Calculated properties

| Formula | Symmetry | System | Theory | Remark | Result | lab value |
|---|---|---|---|---|---|---|
| tetragonal ordered Ge0.5Sn0.5O | #99 | - | rev-vdW-DF2 | - | density 5.791 g/cm³; mean distance to the nearest neighbour 2.136 Å; lattice constant a 3.724 Å; lattice constant c 4.618 Å; mean distance from the Ge site to its 4 nearest neighbours 2.106 Å | - |
| monoclinic TiZrVSi6 | #3 | - | LDA | doubtful: it includes the strain energy of another functional's geometry | formation energy -0.58 eV/atom | - |
| orthorhombic ZnGeN2 | - | -1.5% biaxial strain parallel to (100), zero out-of-plane strain | PBE+U | - | calculated band gap 2.18 eV | unstrained ZnGeN2 (orthorhombic, Pna21): band gap = 3.3 eV (direct) |
| HfSnS2Se2 | P3m1 | +3% biaxial strain in the (0001) plane | PBE+D3(BJ) | - | lattice constant a 3.817 Å; lattice constant c 11.67 Å; density 5.855 g/cm³; mean distance to the nearest neighbour 2.638 Å; shortest distance from S to its first shell of neighbours 2.569 Å; longest distance from S to its first shell of neighbours 2.631 Å | - |
| rhombohedral In2PBi | #160 | - | PBE | - | density of states within about 0.2 eV of the Fermi level 0.187 states/eV per atom; mean Fermi velocity 3.761 10⁵ m/s | - |
| orthorhombic Ga2AlAs3 | #44 | under biaxial strain of -1% in the (001) plane | PBEsol | - | lowest optical phonon at the zone centre (negative if imaginary) 74.25 cm⁻¹ | - |
| monoclinic TaW3GeSi7 | #8 | - | PBE | doubtful: the average over energy may be far from the value at the Fermi level itself, and can even change the other way | density of states within about 0.4 eV of the Fermi level 0.220 states/eV per atom | - |
| trigonal ordered AlAs0.5Sb0.5 | #156 | under uniaxial strain of +2% in the [0001] direction, other dimensions fixed | PBE | doubtful: the gap is so narrow that the bands may be inverted | mean electron effective mass 0.07 m_e | - |
| rhombohedral ScAlSb2 | #160 | - | PBE | - | calculated smallest direct gap 1.254 eV | - |
| orthorhombic TaW2MoTe8 | #25 | - | r²SCAN | - | density of states within about 0.4 eV of the Fermi level 0.353 states/eV per atom | - |
| triclinic YNiFeO4 | #2 | - | PBE+U | - | formation energy -2.37 eV/atom | - |
| B8 FeO | #194 | +4.5% axial strain in the [11-20] direction | PBE | - | density of states within about 0.2 eV of the Fermi level 0.821 states/eV per atom; mean Fermi velocity 1.928 10⁵ m/s; largest spin moment on one atom 3.193 μB; energy relative to the unstrained cell 6.783 meV/atom; uniaxial stress, positive in tension 5.299 GPa | FeO (Fm-3m): ordered moment = 4.03 μB (for Fe, for the composition Fe₀.₉₉O, at 8 K, by neutron diffraction, on a powder) |